crystal  symmetry  case  theory  remark  result  expt.
dyscrasite (Ag3Sb)  Pmm2, no. 25  -  LDA  -  average DOS within approximately ±0.2 eV of the Fermi level 0.302 states/eV per atom; average Fermi velocity 9.227 10⁵ m/s  -
GePbSi10  Cm, no. 8  -  PET-OMat-S (machine-learned potential)  -  bulk elastic modulus 75 GPa  -
Ca6MnN5  P63/mcm, no. 193  FM ordering  PBEsol  -  magnetization M 0.17 μ_B/atom  -
H2SnV2Zr  Pmm2, no. 25  -  PET-OMat-S (machine-learned potential)  doubtful; without LO-TO splitting  highest-frequency Γ mode without LO–TO splitting 1034 cm⁻¹  -
N5NbTi4  R-3m, no. 166  uniaxial strain ∥ [11-20]: +1.5%  PBE  -  unit-cell parameter c 37.17 Å; calculated density 5.946 g/cm3; average nearest-neighbour interatomic distance 2.126 Å; min. Ti–1NN distance 2.111 Å; maximum first-shell bond length around titanium 2.144 Å; mean lateral strain ε_lat -0.379 %  -
BrCaSb  Fmmm, no. 69  -  LDA  -  enthalpy of formation -1.31 eV atom⁻¹  -
AlB2P2As  P3m1  +3% biaxial strain in the (10-10) plane  MACE-MPA-0 (machine-learned potential)  -  V/N 15.1 Å³/atom  -
tetragonal lanthanum oxide chloride  P4/nmm, no. 129  -3% equibiaxial strain in (001)  PBE  -  elastic strain energy 13.72 meV atom⁻¹; mean biaxial stress (tension positive) -3.677 GPa  -
YIn2AlN4  I4/mmm  -  PET-OMAD-S (machine-learned potential)  -  C44 132.6 GPa  -
Bi5Sb3  R3m, no. 160  pressure: 3 GPa  r2SCAN  -  volume change -7.682 %  -
α-manganous sulfate  -  +2.4% strain along the [010] axis, no transverse cell relaxation  PBE  -  average nearest-neighbour interatomic distance 1.593 Å; min. S–1NN distance 1.475 Å; maximum first-shell bond length around sulfur 1.514 Å  -
GeSi2O6  C222  -1.2% biaxial strain in the (001) plane  PBEsol  -  maximum first-shell bond length around silicon 1.618 Å; strain component in the direction normal to (001) 1.475 %  -
CsBiF6  R-3  +1% biaxial strain in the (0001) plane  PBE  -  lowest zone-center optical phonon frequency (negative if imaginary) 36.36 cm⁻¹; mean electronic dielectric constant ε∞ 2.171; directionally averaged long-wavelength refractive index 1.473; Δn (ne − no) 0.015  -
titanium(IV) oxide-II  -  +3% equibiaxial strain in (010)  PBE  -  static dielectric constant κ 631.0  unstrained TiO2 (rutile, P42/mnm): static permittivity = 173 (single crystal, along the principal crystal axis)
ordered Ba0.5Ca0.5Si2  P2/m, no. 10  uniaxial strain ∥ [010]: +2%  PBEsol  -  calculated energy gap 0.00 eV  -
Co2Fe3Mn  P4/mmm, no. 123  -  RPBE  -  magnetization M 2.07 μ_B/atom  -
ordered Ti0.5Hf0.5GeSi  C2, no. 5  constrained to the TiTaGe2Si2 lattice  r2SCAN  -  average nearest-neighbour interatomic distance 2.579 Å; ⟨dNN⟩ (Hf site, 10-fold coordination) 2.742 Å  -
NiPtSi2  Pmn21, no. 31  uniaxial strain ∥ [010]: -1.5%  optB88-vdW  -  average DOS within approximately ±0.2 eV of the Fermi level 0.275 states/eV per atom  -
lead manganite  P63/mmc, no. 194  -  LDA  -  maximum site-projected spin moment 2.068 μB  -
CdFeTe2  P-4m2, no. 115  (001)-plane biaxial strain: +3%, cell clamped out of plane  PBE  -  magnetization M 0.00 μ_B/atom  -
alpha-NiS  P63/mmc  +2% biaxial strain in the (0001) plane  PBEsol  -  average DOS within approximately ±0.2 eV of the Fermi level 0.658 states/eV per atom; average Fermi velocity 3.636 10⁵ m/s; elastic strain energy 7.756 meV atom⁻¹; mean biaxial stress (tension positive) 4.931 GPa  -
Ti5Zr  P-6m2, no. 187  pressure: 5 GPa  r2SCAN  -  V/N 17.6 Å³/atom  -
ordered Ge0.3Si0.7  Imm2, no. 44  -  GFN1-xTB (tight binding)  -  direction-averaged hole mass mh (harmonic mean) 0.228 m_e; modulus of rigidity (Hill average) 42.02 GPa; modulus of elasticity (Hill average) 107.2 GPa; polycrystalline Poisson's ratio ν (Hill average) 0.276; Vickers hardness HV from an empirical formula 6.346 GPa  -
MnZn  Pm-3m, no. 221  -  LDA  -  average DOS within approximately ±0.2 eV of the Fermi level 0.656 states/eV per atom; spin polarisation in the vicinity of the Fermi level -58.57 %; maximum site-projected spin moment 2.612 μB  Mn0.50Zn0.50 (alloy, β1, CsCl type, Pm-3m): ordered moment = 3.4 μB (for Mn, canted, total Mn moment, neutron diffraction)
TaSnS3Se  -  sheet, +2% biaxial strain in its plane  MS2  doubtful  work function 5.51 eV  -
wurtzite zinc monoxide  -  +3% equibiaxial strain in (0001)  PET-MAD-S 1.6 (machine-learned potential)  without LO-TO splitting  highest-frequency Γ mode without LO–TO splitting 518 cm⁻¹  ZnO (P63mc): highest zone-centre phonon = 552 cm⁻¹ (the silent B1 mode, at 10 K, by inelastic neutron scattering, on a single crystal)
ordered W0.5Mo0.5N  P3m1, no. 156  -  PBE  -  average DOS within approximately ±0.2 eV of the Fermi level 0.352 states/eV per atom  -
zinc telluride  F-43m, no. 216  +1% equibiaxial strain in (001)  PBEsol  without LO-TO splitting  highest-frequency Γ mode without LO–TO splitting 184 cm⁻¹  unstrained ZnTe (zinc blende, F-43m): highest zone-centre phonon = 177 cm⁻¹ (single crystal, 300 K, off-resonance Raman)
CoMnS  F-43m, no. 216  -  PBEsol  -  C12 146.5 GPa; C44 16.93 GPa; maximum site-projected spin moment 3.296 μB; polycrystalline Poisson's ratio ν (Hill average) 0.443; speed of sound (longitudinal, polycrystalline) 5.434 km s⁻¹; transverse sound velocity vt of the polycrystalline aggregate 1.735 km s⁻¹  -
Ge2LaNaO6  I-42m, no. 121  constrained to the NaLaSn2O6 lattice  WC  doubtful: the gap is so narrow that the bands may be crossed or inverted  calculated smallest valence-to-conduction band gap at the same k-point 0.015 eV  -
zinc-blende mercury(II) telluride  -  -  PBE  -  bulk elastic modulus 35 GPa  bulk modulus = 44 GPa (zincblende)
HfSeTe  P3m1, no. 156  -  rVV10  doubtful: it includes the strain energy of another functional's geometry  enthalpy of formation -1.00 eV atom⁻¹  -